hybrid DFT (HSE06) run on Si3Ge7 (space group R3m), +2% biaxial strain in the (0001) plane finished: V/N = 22.8 Å³/atom
PET-OMat-S (machine-learned potential) run on In2Al2P3As (space group Amm2, no. 38) finished: V/N = 24.1 Å³/atom
AM05 run on InAl3P2As2 (space group R3m, no. 160), 4 GPa finished: V/N = 21.8 Å³/atom
SG4 run on Cd2Ge2AsP3 (space group C2, no. 5), [100] axis strained uniaxially by -1% finished: V/N = 22.6 Å³/atom
hybrid DFT (HSE06) run on CuAuZnGeSe4 (space group I-4, no. 82) finished: V/N = 23.4 Å³/atom
DFT-PBEsol run on B4PAsSb2 (space group Pmm2, no. 25), 4 GPa finished: V/N = 14.6 Å³/atom
MACE-MPA-0 (machine-learned potential) run on Cu2GaAlTe4 (space group I-4, no. 82) finished: V/N = 28.3 Å³/atom
rev-vdW-DF2 run on Mn2Al (space group Fmmm, no. 69) finished: V/N = 11.4 Å³/atom
rVV10 run on alpha-Bi2SeO5 finished: V/N = 16.4 Å³/atom [experiment: volume 15.91 Å³/atom (293 K, diffraction)]
hybrid DFT (HSE06) run on Rb4HFBr2 (space group P2/m, no. 10) finished: V/N = 33.1 Å³/atom
DFT-PBEsol run on Sc2Co3Ga (space group R-3m, no. 166), 2.5 GPa finished: V/N = 13.4 Å³/atom
AM05 run on NiCu3 (space group Pmmm) finished: V/N = 10.9 Å³/atom